Within r2SCAN+D3(BJ), trigonal Sn4SSe6Te [P3m1] (+3% uniaxial strain along [11-20]) is found to have a lattice constant a of 3.837 Å, a lattice constant c of 24.82 Å, a density of 5.707 g/cm³, a mean distance to the nearest neighbour of 2.696 Å, a shortest distance from S to its first shell of neighbours of 2.596 Å and a longest distance from S to its first shell of neighbours of 2.662 Å. Measurements on La3InN (Pm-3m) find a = 5.128 Å and a density of 6.821 g/cm³ (cubic, calculated from X-ray lattice parameter). Within r2SCAN, antiperovskite La3InN [Pm-3m] is found to have a lattice constant a of 5.138 Å, a density of 6.679 g/cm³, a mean distance to the nearest neighbour of 2.782 Å, a shortest distance from La to its first shell of neighbours of 2.569 Å and a longest distance from La to its first shell of neighbours of 2.569 Å.